Relaxed structures from a DFT study of Rh on Si's site in Si2CN4 (Aea2)

They can include metastable forms and reference structures, such as a clean host or a free molecule. Learned potentials proposed many of the starting structures, and made any amorphous part.

A periodic cell (C12N48RhSi23, charge -5), relaxed in r2SCAN with forces of up to 0.22 eV/Å left:
84
Lattice="10.9346 0 0 5.4673 -6.963 -7.2743 5.4673 6.963 -7.2743" pbc="T T T"
C 16.381 0.048 -14.318
C 10.725 -0.055 -14.112
N 13.565 -1.166 -11.966
N 19.526 -1.135 -11.852
C 19.197 0.024 -11.883
C 13.517 0.032 -11.828
N 18.841 1.176 -11.836
N 13.454 1.222 -11.622
N 15.703 -2.912 -11.446
Si 7.645 -4.271 -9.686
Si 13.205 -4.137 -9.685
Si 10.483 -2.846 -9.716
Si 11.475 2.849 -9.652
Si 16.937 2.756 -9.689
Si 15.972 -3.025 -9.639
Si 8.731 4.116 -9.641
Si 14.243 4.123 -9.637
N 16.225 -1.253 -9.457
N 10.896 -1.195 -9.535
C 16.412 -0.074 -9.474
C 11.004 0.003 -9.485
N 16.58 1.14 -9.435
N 11.108 1.204 -9.38
N 9.018 -3.241 -9
N 11.694 -3.786 -8.937
N 14.358 -3.165 -8.936
N 7.525 3.107 -8.936
N 12.983 3.206 -8.888
N 15.75 3.736 -8.916
N 10.247 3.771 -8.876
Rh 6.292 -4.039 -7.991
Si 8.667 -2.913 -7.355
Si 11.492 -4.08 -7.252
Si 14.226 -2.724 -7.264
N 13.461 -1.148 -7.27
Si 7.701 2.776 -7.26
N 8.385 -1.214 -7.17
Si 13.117 2.882 -7.177
Si 10.426 4.14 -7.19
Si 15.953 4.166 -7.246
C 8.261 -0.026 -7.105
C 13.505 0.049 -7.129
N 11.125 -5.726 -6.99
N 8.162 1.18 -6.982
N 13.542 1.25 -6.952
N 5.56 5.687 -6.954
N 10.701 5.826 -7.048
N 5.055 -5.854 -6.697
N 13.007 -3.747 -6.497
N 10.277 -3.113 -6.533
N 15.654 -2.733 -6.45
N 6.175 3.063 -6.527
N 8.865 3.811 -6.527
N 14.408 3.829 -6.527
N 7.634 -3.798 -6.414
N 11.654 3.276 -6.406
N 11.001 1.183 -5.018
Si 8.721 4.222 -4.855
Si 7.637 -4.117 -4.815
Si 13.139 -4.128 -4.835
Si 4.91 -2.761 -4.827
Si 10.384 -2.798 -4.844
C 10.867 0.016 -4.769
Si 6.071 2.779 -4.844
Si 14.293 4.158 -4.846
N 5.749 1.15 -4.556
N 10.726 -1.171 -4.521
Si 11.445 2.821 -4.519
C 5.483 -0.016 -4.394
N 5.232 -1.174 -4.169
N 11.614 -3.774 -4.085
N 7.578 3.154 -4.097
N 13.101 3.232 -4.116
N 4.886 3.777 -4.122
N 6.139 -3.734 -4.04
N 3.424 -3.232 -4.026
N 8.898 -3.177 -4.034
N 11.254 2.35 -2.726
N 3 1.115 -2.557
C 2.91 -0.061 -2.332
N 8.005 1.162 -2.195
N 2.825 -1.251 -2.07
C 8.25 -0.014 -2.145
N 8.453 -1.201 -2.049

A periodic cell (C12N48RhSi23, charge -4, atomic moments summing to 0.9 μB), relaxed in r2SCAN with forces of up to 0.17 eV/Å left:
84
Lattice="10.9346 0 0 5.4673 -6.963 -7.2743 5.4673 6.963 -7.2743" pbc="T T T"
C 16.396 0.043 -14.311
C 21.494 -0.084 -14.205
N 13.601 -1.167 -11.918
N 19.496 -1.147 -11.866
C 13.546 0.038 -11.866
C 19.191 0.017 -11.874
N 18.858 1.173 -11.791
N 13.48 1.235 -11.74
N 15.686 -2.973 -11.439
Si 7.623 -4.223 -9.654
Si 13.171 -4.134 -9.69
Si 15.947 -3.003 -9.661
Si 10.438 -2.839 -9.703
Si 16.946 2.741 -9.689
Si 11.484 2.845 -9.673
Si 8.74 4.124 -9.659
Si 14.239 4.125 -9.657
N 16.376 -1.3 -9.47
N 10.85 -1.195 -9.494
C 16.499 -0.107 -9.474
C 10.986 0.001 -9.484
N 16.618 1.108 -9.422
N 11.121 1.201 -9.417
N 8.944 -3.182 -8.965
N 14.34 -3.148 -8.953
N 11.655 -3.79 -8.934
N 7.527 3.125 -8.942
N 12.982 3.21 -8.898
N 15.739 3.706 -8.93
N 10.254 3.768 -8.893
Rh 6.098 -4.118 -7.874
Si 8.752 -2.849 -7.292
Si 14.239 -2.754 -7.263
Si 7.697 2.809 -7.263
Si 15.942 4.16 -7.265
Si 11.509 -4.097 -7.245
N 13.547 -1.164 -7.186
Si 13.118 2.876 -7.194
Si 10.429 4.143 -7.206
N 8.46 -1.171 -7.079
C 8.299 0.016 -7.061
C 13.543 0.038 -7.1
N 10.736 5.818 -7.057
N 11.117 -5.729 -6.965
N 8.163 1.216 -6.982
N 13.526 1.243 -6.975
N 5.54 5.699 -7
N 15.683 -5.911 -6.83
N 7.631 -3.753 -6.475
N 13.023 -3.768 -6.5
N 10.316 -3.107 -6.513
N 15.704 -2.852 -6.487
N 6.172 3.087 -6.528
N 8.868 3.836 -6.534
N 14.405 3.817 -6.533
N 11.65 3.263 -6.409
N 11.03 1.178 -4.951
Si 7.651 -4.096 -4.864
Si 8.709 4.215 -4.858
Si 14.284 4.156 -4.856
Si 13.153 -4.145 -4.835
Si 4.929 -2.784 -4.848
Si 10.416 -2.798 -4.82
Si 6.05 2.791 -4.846
C 10.906 0.007 -4.717
N 5.705 1.166 -4.566
Si 11.467 2.83 -4.57
N 10.781 -1.182 -4.481
C 5.47 -0.011 -4.447
N 5.24 -1.18 -4.261
N 11.626 -3.798 -4.084
N 6.157 -3.742 -4.063
N 8.904 -3.166 -4.059
N 7.558 3.158 -4.101
N 13.104 3.221 -4.105
N 4.862 3.78 -4.108
N 3.434 -3.221 -4.048
N 11.32 2.415 -2.646
N 2.952 1.167 -2.375
C 2.894 -0.028 -2.257
C 8.251 -0.007 -2.155
N 7.999 1.169 -2.203
N 2.858 -1.235 -2.101
N 8.466 -1.194 -2.07

A periodic cell (C12N48RhSi23, charge +1), relaxed in r2SCAN with forces of up to 0.14 eV/Å left:
84
Lattice="10.9346 0 0 5.4673 -6.963 -7.2743 5.4673 6.963 -7.2743" pbc="T T T"
C 21.649 -0.148 -14.261
C 16.403 0 -14.309
N 13.808 -1.204 -11.868
N 19.294 -1.179 -11.883
C 13.643 -0.012 -11.874
C 19.138 0.019 -11.882
N 13.459 1.179 -11.82
N 18.982 1.212 -11.825
Si 13.153 -4.178 -9.716
Si 7.716 -4.146 -9.718
Si 10.453 -2.803 -9.717
Si 15.836 -2.748 -9.732
Si 11.469 2.823 -9.7
Si 16.974 2.832 -9.727
Si 14.222 4.132 -9.695
Si 8.751 4.172 -9.7
C 10.936 0.012 -9.451
C 16.386 0.035 -9.47
N 16.667 1.201 -9.467
N 10.794 -1.185 -9.402
N 16.087 -1.131 -9.406
N 11.07 1.209 -9.434
N 11.653 -3.786 -8.959
N 17.153 -3.622 -9.023
N 8.946 -3.214 -8.979
N 7.533 3.211 -8.955
N 12.989 3.177 -8.958
N 15.731 3.736 -8.952
N 10.266 3.814 -8.958
N 14.378 -3.224 -8.949
Rh 5.867 -4.33 -7.29
Si 11.477 -4.156 -7.284
Si 8.758 -2.829 -7.315
Si 14.146 -2.777 -7.307
Si 7.713 2.784 -7.296
Si 13.137 2.828 -7.28
Si 15.897 4.005 -7.28
Si 10.417 4.15 -7.275
N 8.301 -1.232 -7.07
N 13.67 -1.189 -7.077
C 8.229 -0.028 -7.101
C 13.618 0.016 -7.072
N 8.159 1.174 -7.078
N 11.08 -5.767 -7.012
N 13.556 1.215 -7.011
N 5.43 5.637 -6.983
N 10.786 5.768 -6.992
N 15.902 -5.913 -6.898
N 7.599 -3.848 -6.53
N 12.999 -3.799 -6.538
N 10.263 -3.168 -6.541
N 15.693 -2.99 -6.511
N 6.183 3.067 -6.533
N 11.632 3.175 -6.524
N 8.896 3.783 -6.54
N 14.374 3.782 -6.535
Si 13.156 -4.129 -4.856
Si 10.407 -2.802 -4.863
Si 8.743 4.146 -4.871
Si 14.231 4.167 -4.86
Si 7.683 -4.155 -4.832
Si 4.962 -2.765 -4.8
Si 6.023 2.811 -4.838
Si 11.485 2.826 -4.845
N 10.736 -1.167 -4.622
C 10.92 0.023 -4.613
N 5.359 -1.171 -4.478
C 5.472 0.027 -4.521
N 5.575 1.225 -4.49
N 11.096 1.215 -4.538
N 6.16 -3.784 -4.111
N 11.643 -3.748 -4.117
N 8.902 -3.186 -4.097
N 3.433 -3.146 -4.104
N 7.547 3.158 -4.114
N 13.03 3.156 -4.119
N 4.827 3.837 -4.128
N 10.27 3.827 -4.122
N 2.92 -1.151 -2.181
C 8.234 -0.023 -2.178
N 8.029 1.162 -2.188
N 8.445 -1.207 -2.101
C 2.654 0.017 -2.126
N 2.351 1.187 -2.001

A periodic cell (C12N48RhSi23, atomic moments summing to 0.8 μB), relaxed in r2SCAN with forces of up to 0.16 eV/Å left:
84
Lattice="10.9346 0 0 5.4673 -6.963 -7.2743 5.4673 6.963 -7.2743" pbc="T T T"
C 16.403 0.003 -14.307
C 10.726 -0.148 -13.997
N 13.772 -1.213 -11.886
N 19.316 -1.207 -11.87
C 13.643 -0.015 -11.866
C 19.12 -0.014 -11.858
N 13.495 1.179 -11.784
N 18.907 1.171 -11.783
Si 13.185 -4.174 -9.708
Si 7.684 -4.12 -9.7
Si 10.467 -2.827 -9.722
Si 15.859 -2.711 -9.725
Si 11.479 2.818 -9.696
Si 16.984 2.87 -9.712
Si 14.217 4.123 -9.69
Si 8.775 4.201 -9.707
N 15.98 -1.051 -9.498
C 10.934 0.004 -9.464
C 16.343 0.096 -9.473
N 10.799 -1.195 -9.443
N 11.057 1.204 -9.42
N 16.688 1.246 -9.389
N 11.679 -3.787 -8.957
N 17.182 -3.516 -9.022
N 8.975 -3.251 -8.975
N 10.285 3.829 -8.952
N 15.742 3.788 -8.951
N 14.401 -3.22 -8.947
N 13.006 3.137 -8.949
N 7.545 3.266 -8.948
Rh 5.921 -4.442 -7.334
Si 11.492 -4.15 -7.28
Si 8.763 -2.845 -7.313
Si 14.208 -2.83 -7.28
Si 7.722 2.797 -7.3
Si 13.156 2.795 -7.27
Si 10.436 4.148 -7.267
Si 15.914 4.055 -7.267
N 8.335 -1.223 -7.121
C 8.251 -0.021 -7.138
N 8.171 1.183 -7.106
N 11.051 -5.76 -7.033
N 13.721 -1.23 -7.034
C 13.635 -0.027 -7.043
N 13.534 1.174 -6.992
N 10.811 5.768 -6.973
N 5.464 5.645 -6.936
N 5.044 -5.933 -6.468
N 7.622 -3.856 -6.531
N 13.016 -3.835 -6.528
N 10.287 -3.149 -6.542
N 15.728 -3.072 -6.518
N 6.191 3.065 -6.539
N 11.647 3.167 -6.52
N 8.914 3.781 -6.537
N 14.39 3.754 -6.53
Si 10.411 -2.799 -4.861
Si 8.757 4.148 -4.867
Si 14.247 4.133 -4.856
Si 7.689 -4.16 -4.847
Si 13.161 -4.154 -4.843
Si 4.972 -2.817 -4.84
Si 6.051 2.783 -4.847
Si 11.493 2.832 -4.836
N 10.729 -1.16 -4.597
C 10.901 0.033 -4.599
N 5.321 -1.197 -4.511
C 5.487 -0.007 -4.539
N 5.639 1.189 -4.492
N 11.059 1.228 -4.536
N 6.184 -3.781 -4.092
N 11.651 -3.735 -4.109
N 3.447 -3.177 -4.096
N 8.913 -3.194 -4.092
N 7.572 3.142 -4.112
N 13.052 3.116 -4.123
N 4.847 3.798 -4.13
N 10.287 3.85 -4.125
N 2.966 -1.099 -2.209
C 8.211 -0.031 -2.178
N 8.082 1.167 -2.159
N 8.337 -1.228 -2.133
C 2.612 0.045 -2.098
N 2.229 1.194 -1.93

A periodic cell (C12N48RhSi23, charge -2, atomic moments summing to 0.9 μB), relaxed in r2SCAN:
84
Lattice="10.9346 0 0 5.4673 -6.963 -7.2743 5.4673 6.963 -7.2743" pbc="T T T"
C 16.366 0.037 -14.348
C 10.883 -0.177 -13.699
N 10.886 0.915 -13.192
N 13.701 -1.183 -11.996
N 19.378 -1.2 -11.904
C 19.125 -0.019 -11.906
C 13.652 0.016 -11.838
N 18.83 1.148 -11.842
N 13.601 1.202 -11.618
Si 7.647 -4.08 -9.719
Si 13.183 -4.137 -9.738
Si 10.448 -2.827 -9.744
Si 15.862 -2.719 -9.745
Si 11.511 2.835 -9.742
Si 16.985 2.885 -9.729
Si 14.235 4.143 -9.721
Si 8.788 4.178 -9.738
N 15.938 -1.025 -9.574
N 10.792 -1.18 -9.528
C 10.946 0.017 -9.525
C 16.32 0.112 -9.525
N 11.086 1.215 -9.449
N 16.681 1.259 -9.42
N 17.142 -3.547 -9.093
N 11.67 -3.78 -8.988
N 8.965 -3.228 -8.989
N 14.364 -3.159 -9.001
N 7.561 3.235 -8.974
N 13.028 3.155 -8.968
N 10.3 3.818 -8.978
N 15.756 3.822 -8.971
Rh 5.89 -4.644 -7.399
Si 11.499 -4.11 -7.303
Si 8.76 -2.899 -7.296
Si 14.235 -2.83 -7.306
Si 7.717 2.78 -7.323
Si 13.164 2.805 -7.292
Si 15.935 4.124 -7.282
Si 10.429 4.164 -7.303
N 11.026 -5.727 -7.07
N 8.324 -1.247 -7.103
N 13.636 -1.228 -7.123
C 8.244 -0.046 -7.138
C 13.577 -0.027 -7.089
N 8.172 1.164 -7.122
N 13.495 1.178 -6.993
N 5.459 5.678 -6.965
N 10.763 5.801 -7.02
N 13.025 -3.846 -6.563
N 10.348 -3.067 -6.569
N 15.701 -3.071 -6.554
N 6.187 3.06 -6.569
N 11.654 3.214 -6.55
N 8.911 3.777 -6.573
N 14.401 3.754 -6.56
N 7.738 -3.965 -6.532
Si 7.731 -4.172 -4.884
Si 13.171 -4.158 -4.879
Si 4.978 -2.858 -4.918
Si 10.439 -2.762 -4.879
Si 6.048 2.77 -4.88
Si 11.484 2.89 -4.861
Si 14.257 4.127 -4.893
Si 8.736 4.182 -4.91
N 10.767 -1.121 -4.579
C 5.485 -0.029 -4.57
C 10.909 0.076 -4.622
N 11.034 1.276 -4.602
N 5.263 -1.207 -4.532
N 5.695 1.163 -4.526
N 13.042 3.16 -4.161
N 10.269 3.91 -4.177
N 6.229 -3.742 -4.116
N 11.672 -3.715 -4.128
N 3.471 -3.236 -4.109
N 8.945 -3.153 -4.116
N 7.566 3.157 -4.149
N 4.838 3.768 -4.149
N 8.328 -1.205 -2.159
N 2.979 -1.137 -2.245
C 2.672 0.033 -2.214
C 8.21 -0.006 -2.202
N 8.077 1.192 -2.182
N 2.344 1.194 -2.128

A periodic cell (C12N48RhSi23, charge -2, atomic moments summing to 0.9 μB), relaxed in r2SCAN with forces of up to 0.16 eV/Å left:
84
Lattice="10.9346 0 0 5.4673 -6.963 -7.2743 5.4673 6.963 -7.2743" pbc="T T T"
C 16.352 0.04 -14.334
C 10.909 -0.207 -13.699
N 11.03 0.874 -13.186
N 13.654 -1.179 -11.974
N 19.32 -1.236 -11.922
C 19.121 -0.044 -11.908
C 13.65 0.023 -11.824
N 18.883 1.136 -11.832
N 13.647 1.211 -11.611
Si 13.167 -4.15 -9.73
Si 7.606 -4.079 -9.69
Si 10.428 -2.843 -9.736
Si 15.83 -2.697 -9.741
Si 11.493 2.824 -9.724
Si 16.98 2.877 -9.721
Si 14.222 4.133 -9.701
Si 8.775 4.2 -9.734
N 15.869 -0.999 -9.572
N 10.762 -1.191 -9.523
C 10.919 0.006 -9.516
C 16.307 0.117 -9.513
N 11.059 1.204 -9.438
N 16.729 1.244 -9.398
N 17.117 -3.496 -9.083
N 11.655 -3.79 -8.98
N 8.949 -3.251 -8.975
N 14.342 -3.164 -8.996
N 13.012 3.138 -8.955
N 7.545 3.267 -8.963
N 10.285 3.827 -8.973
N 15.736 3.786 -8.955
Rh 5.913 -4.682 -7.434
Si 11.482 -4.112 -7.293
Si 8.759 -2.885 -7.282
Si 14.242 -2.881 -7.293
Si 7.712 2.798 -7.315
Si 13.127 2.767 -7.281
Si 15.901 4.087 -7.266
Si 10.42 4.167 -7.293
C 8.257 -0.024 -7.152
N 10.986 -5.722 -7.052
N 8.347 -1.223 -7.13
C 13.575 -0.07 -7.059
N 8.177 1.186 -7.128
N 13.723 -1.262 -7.045
N 13.401 1.127 -7.007
N 5.34 5.661 -6.977
N 10.772 5.801 -7.012
N 13.012 -3.871 -6.555
N 10.349 -3.051 -6.556
N 6.181 3.056 -6.557
N 8.897 3.802 -6.563
N 7.732 -3.924 -6.504
N 15.7 -3.186 -6.545
N 11.628 3.203 -6.531
N 14.38 3.68 -6.541
Si 7.736 -4.166 -4.868
Si 13.175 -4.173 -4.869
Si 4.985 -2.893 -4.922
Si 10.441 -2.765 -4.861
Si 6.032 2.757 -4.871
Si 14.23 4.089 -4.883
Si 8.708 4.192 -4.898
Si 11.452 2.88 -4.841
N 5.292 -1.23 -4.61
C 5.485 -0.047 -4.603
C 10.895 0.07 -4.596
N 10.963 1.276 -4.583
N 10.809 -1.132 -4.543
N 5.665 1.15 -4.521
N 10.246 3.925 -4.171
N 6.226 -3.762 -4.096
N 11.666 -3.743 -4.124
N 3.466 -3.223 -4.103
N 8.941 -3.14 -4.098
N 7.548 3.147 -4.14
N 13.02 3.116 -4.141
N 4.817 3.753 -4.139
N 2.992 -1.094 -2.267
C 2.606 0.049 -2.162
C 8.198 -0.019 -2.182
N 8.064 1.179 -2.179
N 8.314 -1.218 -2.123
N 2.196 1.186 -2.009

A periodic cell (C12N48RhSi23, charge -3, atomic moments summing to 1.7 μB), relaxed in r2SCAN with forces of up to 0.18 eV/Å left:
84
Lattice="10.9346 0 0 5.4673 -6.963 -7.2743 5.4673 6.963 -7.2743" pbc="T T T"
C 21.361 0.007 -14.341
C 16.413 0.056 -14.318
N 19.348 -1.152 -11.881
N 13.938 -1.132 -11.852
C 19.14 0.035 -11.872
C 13.662 0.044 -11.804
N 13.397 1.212 -11.675
N 18.892 1.208 -11.747
Si 7.705 -4.161 -9.721
Si 13.164 -4.127 -9.718
Si 15.959 -2.946 -9.653
Si 10.428 -2.784 -9.702
Si 16.943 2.778 -9.693
Si 11.487 2.887 -9.698
Si 8.729 4.146 -9.671
Si 14.244 4.148 -9.697
N 10.794 -1.141 -9.472
C 16.439 -0.066 -9.459
C 10.939 0.057 -9.483
N 16.302 -1.261 -9.422
N 16.569 1.144 -9.444
N 11.075 1.255 -9.433
N 17.122 -3.983 -9.102
N 11.66 -3.737 -8.95
N 8.923 -3.157 -8.972
N 14.392 -3.221 -8.956
N 7.536 3.13 -8.94
N 13.003 3.21 -8.941
N 10.26 3.827 -8.926
N 15.748 3.767 -8.947
Si 11.497 -4.075 -7.267
Si 8.729 -2.859 -7.277
Si 14.256 -2.807 -7.273
Si 7.697 2.824 -7.255
Si 13.181 2.856 -7.268
Si 10.433 4.184 -7.259
Si 15.948 4.258 -7.283
N 13.649 -1.176 -7.239
N 15.01 -6.104 -7.081
Rh 5.863 -4.933 -7.058
N 8.373 -1.187 -7.06
C 13.605 0.022 -7.14
N 11.077 -5.709 -7.023
C 8.228 0.005 -7.032
N 13.546 1.228 -7
N 5.528 5.815 -7.018
N 10.809 5.819 -7.007
N 8.095 1.208 -6.944
N 14.404 3.839 -6.553
N 7.662 -3.871 -6.526
N 12.997 -3.749 -6.505
N 10.308 -3.08 -6.535
N 15.702 -2.974 -6.49
N 6.181 3.186 -6.538
N 11.659 3.224 -6.519
N 8.914 3.822 -6.522
Si 7.637 -4.124 -4.893
Si 4.924 -2.754 -4.863
Si 6.031 2.867 -4.863
Si 14.255 4.186 -4.882
Si 13.158 -4.123 -4.84
Si 10.409 -2.806 -4.839
Si 11.524 2.853 -4.832
Si 8.781 4.197 -4.84
N 11.176 1.199 -4.658
C 10.971 0.014 -4.614
N 5.653 1.247 -4.6
N 10.767 -1.173 -4.524
C 5.429 0.062 -4.528
N 5.193 -1.112 -4.391
N 13.069 3.189 -4.154
N 11.631 -3.779 -4.092
N 6.173 -3.666 -4.067
N 3.426 -3.177 -4.056
N 8.903 -3.177 -4.091
N 7.54 3.243 -4.114
N 4.827 3.84 -4.109
N 10.283 3.8 -4.112
N 7.912 1.161 -2.363
N 2.835 1.191 -2.335
C 2.824 -0.007 -2.23
C 8.198 -0.002 -2.24
N 2.837 -1.211 -2.087
N 8.437 -1.181 -2.124

A periodic cell (C12N48RhSi23, charge -4, atomic moments summing to 0.9 μB), relaxed in r2SCAN:
84
Lattice="10.9346 0 0 5.4673 -6.963 -7.2743 5.4673 6.963 -7.2743" pbc="T T T"
C 11.219 -0.112 -14.414
C 16.36 0.034 -14.331
N 13.51 -1.106 -11.985
C 13.506 0.105 -11.97
C 19.176 -0.003 -11.881
N 18.914 1.175 -11.86
N 13.497 1.308 -11.886
N 19.431 -1.176 -11.832
N 15.634 -2.877 -11.487
Si 7.598 -4.258 -9.658
Si 13.157 -4.123 -9.709
Si 15.859 -2.965 -9.719
Si 10.441 -2.856 -9.729
Si 16.912 2.741 -9.688
Si 11.463 2.835 -9.675
N 10.908 -1.22 -9.567
Si 8.703 4.102 -9.648
Si 14.217 4.138 -9.636
C 16.444 -0.102 -9.463
C 11.015 -0.023 -9.525
N 16.35 -1.299 -9.425
N 16.534 1.115 -9.44
N 11.13 1.18 -9.436
N 8.967 -3.216 -8.982
N 14.296 -3.115 -8.961
N 11.644 -3.816 -8.947
N 7.501 3.077 -8.943
N 12.96 3.206 -8.895
N 10.221 3.741 -8.895
N 15.725 3.73 -8.921
Rh 6.253 -3.952 -7.89
N 6.153 -5.97 -7.283
Si 11.481 -4.114 -7.257
Si 8.792 -2.773 -7.332
Si 14.187 -2.745 -7.267
N 8.686 -1.056 -7.324
Si 7.658 2.809 -7.256
N 13.462 -1.171 -7.192
Si 13.071 2.867 -7.186
Si 10.391 4.137 -7.214
Si 15.893 4.149 -7.249
C 13.474 0.03 -7.093
C 8.378 0.08 -7.119
N 10.712 5.81 -7.091
N 11.072 -5.736 -6.971
N 13.474 1.234 -6.956
N 8.104 1.235 -6.871
N 5.338 5.698 -6.89
N 8.815 3.869 -6.559
N 12.999 -3.798 -6.516
N 10.316 -3.108 -6.511
N 15.626 -2.86 -6.471
N 6.131 3.08 -6.53
N 14.361 3.797 -6.529
N 7.597 -3.427 -6.4
N 11.603 3.259 -6.408
Si 7.639 -4.001 -4.867
N 10.933 1.211 -4.917
Si 6.03 2.784 -4.851
Si 14.248 4.131 -4.852
Si 8.649 4.279 -4.892
Si 13.131 -4.144 -4.842
Si 4.888 -2.774 -4.841
Si 10.41 -2.786 -4.818
C 10.866 0.031 -4.711
N 10.797 -1.171 -4.499
N 5.726 1.158 -4.541
Si 11.408 2.867 -4.55
C 5.449 -0.011 -4.433
N 5.185 -1.173 -4.252
N 11.607 -3.809 -4.084
N 6.129 -3.732 -4.06
N 7.53 3.196 -4.114
N 13.068 3.202 -4.112
N 4.833 3.759 -4.126
N 3.398 -3.223 -4.038
N 8.906 -3.139 -4.029
N 11.237 2.517 -2.677
N 2.877 1.111 -2.477
C 2.822 -0.071 -2.273
C 8.244 0.006 -2.155
N 8.046 1.193 -2.206
N 2.79 -1.271 -2.047
N 8.419 -1.185 -2.049

A periodic cell (C12N48RhSi23, charge -5), relaxed in r2SCAN with forces of up to 0.11 eV/Å left:
84
Lattice="10.9346 0 0 5.4673 -6.963 -7.2743 5.4673 6.963 -7.2743" pbc="T T T"
C 11.596 -0.163 -14.371
C 16.385 0.019 -14.356
N 12.547 0.242 -13.527
C 13.256 0.116 -12.335
N 13.61 -1.086 -11.879
C 19.13 -0.017 -11.903
N 18.928 1.174 -11.894
N 19.319 -1.205 -11.844
N 13.592 1.26 -11.738
Si 13.137 -4.112 -9.711
Si 10.366 -2.856 -9.726
Si 15.873 -2.93 -9.665
Si 11.453 2.822 -9.746
Si 16.897 2.759 -9.69
Si 8.696 4.107 -9.675
Si 14.196 4.133 -9.704
Si 7.627 -4.31 -9.638
N 10.742 -1.205 -9.579
C 10.928 -0.016 -9.539
N 16.301 -1.275 -9.377
C 16.439 -0.085 -9.441
N 16.622 1.116 -9.431
N 11.086 1.179 -9.433
N 16.981 -4.051 -9.194
N 11.61 -3.778 -8.956
N 8.876 -3.224 -8.976
N 14.318 -3.162 -8.94
N 7.481 3.131 -8.938
N 12.937 3.215 -8.943
N 10.212 3.734 -8.934
N 15.683 3.715 -8.939
Rh 6.609 -5.241 -7.457
Si 11.468 -4.11 -7.27
Si 8.733 -2.8 -7.302
Si 14.153 -2.699 -7.272
N 13.296 -1.164 -7.338
N 8.69 -1.07 -7.26
Si 13.1 2.858 -7.265
Si 10.362 4.144 -7.273
Si 15.881 4.228 -7.27
C 13.389 0.028 -7.19
Si 7.648 2.839 -7.249
C 8.355 0.073 -7.12
N 10.773 5.785 -7.096
N 16.235 5.793 -7.082
N 11.096 -5.753 -7.028
N 13.469 1.226 -6.993
N 8.059 1.234 -6.932
N 12.979 -3.781 -6.522
N 7.522 -3.517 -6.483
N 10.287 -3.13 -6.53
N 15.555 -2.61 -6.459
N 6.12 3.133 -6.535
N 11.588 3.215 -6.502
N 8.849 3.841 -6.536
N 14.336 3.812 -6.546
Si 7.632 -4.15 -4.937
Si 13.126 -4.136 -4.853
Si 4.893 -2.721 -4.86
Si 6.012 2.81 -4.861
Si 14.181 4.105 -4.86
Si 10.376 -2.813 -4.839
Si 11.417 2.891 -4.791
Si 8.636 4.353 -4.85
N 10.986 1.231 -4.654
N 10.828 -1.181 -4.568
C 10.908 0.028 -4.627
N 5.708 1.168 -4.617
C 5.463 0.004 -4.411
N 5.235 -1.154 -4.152
N 11.596 -3.81 -4.093
N 6.104 -3.74 -4.117
N 3.389 -3.214 -4.055
N 8.865 -3.105 -4.095
N 7.508 3.198 -4.108
N 12.974 3.167 -4.125
N 4.76 3.729 -4.119
N 10.181 3.896 -4.13
N 2.928 1.102 -2.691
C 2.873 -0.067 -2.396
C 8.202 0.006 -2.179
N 7.983 1.193 -2.198
N 2.841 -1.243 -2.085
N 8.387 -1.184 -2.119

A periodic cell (C12N48RhSi23, charge -2, atomic moments summing to 0.8 μB), relaxed in r2SCAN:
84
Lattice="10.9346 0 0 5.4673 -6.963 -7.2743 5.4673 6.963 -7.2743" pbc="T T T"
C 16.36 0.064 -14.354
N 19.305 -1.174 -11.863
N 13.758 -1.116 -11.889
C 19.14 0.018 -11.929
N 18.969 1.211 -11.932
C 13.626 0.084 -11.834
N 13.496 1.274 -11.693
Si 7.646 -4.225 -9.783
Si 13.137 -4.09 -9.713
Si 15.908 -2.902 -9.71
Si 10.355 -2.826 -9.723
Si 11.442 2.848 -9.704
Si 16.909 2.772 -9.721
Si 8.679 4.132 -9.696
Si 14.212 4.18 -9.68
N 10.677 -1.17 -9.516
C 16.434 -0.068 -9.474
C 10.896 0.015 -9.494
N 16.528 1.14 -9.498
N 16.341 -1.266 -9.396
N 11.111 1.203 -9.419
N 17.026 -4.031 -9.207
N 11.617 -3.735 -8.966
N 8.86 -3.247 -8.978
N 14.355 -3.143 -8.972
N 7.492 3.111 -8.957
N 12.955 3.236 -8.957
N 15.713 3.748 -8.95
N 10.203 3.789 -8.952
N 6.771 -6.329 -7.36
Si 11.461 -4.075 -7.284
Si 8.696 -2.845 -7.303
Si 14.193 -2.722 -7.299
Si 7.663 2.796 -7.27
Si 13.099 2.875 -7.282
Si 15.886 4.117 -7.273
Si 10.352 4.197 -7.295
Rh 5.835 -4.527 -7.152
N 8.418 -1.161 -7.213
N 13.531 -1.142 -7.23
C 6.08 6.638 -7.158
C 8.265 0.021 -7.099
C 13.512 0.057 -7.13
N 10.711 5.835 -7.074
N 11.087 -5.711 -7.028
N 13.471 1.257 -6.984
N 8.142 1.217 -6.936
N 5.357 5.675 -6.871
N 11.583 3.253 -6.551
N 14.341 3.819 -6.564
N 8.831 3.855 -6.55
N 12.981 -3.74 -6.549
N 10.259 -3.098 -6.543
N 15.663 -2.86 -6.507
N 6.127 3.068 -6.54
N 7.578 -3.709 -6.437
Si 13.129 -4.114 -4.881
Si 10.397 -2.777 -4.854
Si 11.436 2.884 -4.869
Si 8.7 4.231 -4.87
Si 14.198 4.162 -4.892
Si 7.651 -4.069 -4.832
Si 4.9 -2.741 -4.848
Si 6.003 2.815 -4.849
C 10.919 0.046 -4.656
N 11.017 1.246 -4.694
N 10.817 -1.157 -4.571
N 5.718 1.196 -4.51
C 5.455 0.022 -4.445
N 5.203 -1.147 -4.299
N 12.981 3.199 -4.187
N 10.219 3.876 -4.158
N 11.604 -3.79 -4.12
N 6.117 -3.732 -4.088
N 3.387 -3.173 -4.088
N 8.891 -3.099 -4.074
N 7.506 3.236 -4.114
N 4.764 3.775 -4.127
N 2.809 1.145 -2.556
C 2.787 -0.037 -2.333
C 8.227 0.041 -2.167
N 8.017 1.228 -2.193
N 2.789 -1.23 -2.11
N 8.432 -1.146 -2.083
